With DFT-LDA, we obtain for NbTi3Si2Ge2 (space group No. 47) (at 5 GPa) a density of states within about 0.2 eV of the Fermi level of 0.597 states/eV per atom. Calculations on anti-NiAs-type NbN with DFT (PBE) yield a density of states within about 0.2 eV of the Fermi level of 0.204 states/eV per atom. With DFT-LDA, we obtain for CdZnO2 (space group No. 123) a density of states within about 0.2 eV of the Fermi level of 0.080 states/eV per atom. With DFT (PBE), we obtain for LaIrGe (space group I41md) a density of states within about 0.2 eV of the Fermi level of 0.524 states/eV per atom. Calculations on RuNiGe2 (space group Pmc21) (+2.4% biaxial strain in the (001) plane, other dimensions held) with LAK yield a density of states within about 0.2 eV of the Fermi level of 0.210 states/eV per atom. Calculations on HgTe (space group P6422) with DFT-LDA (remark: doubtful) yield a density of states within about 0.2 eV of the Fermi level of 0.034 states/eV per atom. Calculations on HfPtSi2 (space group No. 31) with DFT (PBE) yield a density of states within about 0.2 eV of the Fermi level of 0.302 states/eV per atom. With r2SCAN meta-GGA, we obtain for NbMoN2 (space group P-3m1) (at 10 GPa) a density of states within about 0.2 eV of the Fermi level of 0.357 states/eV per atom. Calculations on Ta2Nb3C5 (space group No. 12) (on the lattice of Ta2Nb3N5) with TPSS yield a density of states within about 0.2 eV of the Fermi level of 0.321 states/eV per atom. With rev-vdW-DF2, we obtain for Au2CuAl (space group P-6m2) (at 4 GPa) (remark: doubtful) a density of states within about 0.2 eV of the Fermi level of 0.230 states/eV per atom. Calculations on TiCo (space group Pm-3m) with r2SCAN meta-GGA (remark: not the ground state) yield a density of states within about 0.2 eV of the Fermi level of 0.607 states/eV per atom, a mean Fermi velocity of 4.171 10⁵ m/s, a spin polarisation near the Fermi level of 64.61 %, a shear modulus (Hill average) of 87.72 GPa, a Young's modulus (Hill average) of 222.6 GPa and an elastic constant C11 of 273.9 GPa. Measurements on it find a shear modulus of 54 GPa, a Young's modulus of 143 GPa and a C11 of 203 GPa (rectangular parallelepiped resonance). Calculations on Li2PdCd (space group No. 225) (on the lattice of Li2PdAg) with DFT-LDA yield a density of states within about 0.2 eV of the Fermi level of 0.299 states/eV per atom. Calculations on Zr2CoAg (space group No. 38) (-1.5% biaxial strain in the (010) plane) with DFT (PBE) yield a density of states within about 0.2 eV of the Fermi level of 0.928 states/eV per atom, a mean Fermi velocity of 2.217 10⁵ m/s, an energy relative to the unstrained cell of 4.049 meV/atom and a mean in-plane stress, positive in tension of -1.855 GPa. With rev-vdW-DF2, we obtain for Pb2AsF (space group No. 59) (remark: doubtful) a density of states within about 0.2 eV of the Fermi level of 0.096 states/eV per atom. With r2SCAN meta-GGA, we obtain for CaSe3 (space group No. 25) (remark: doubtful) a density of states within about 0.2 eV of the Fermi level of 0.158 states/eV per atom. Calculations on BiSbS3 (space group No. 71) with DFT (PBEsol) yield a density of states within about 0.2 eV of the Fermi level of 0.304 states/eV per atom.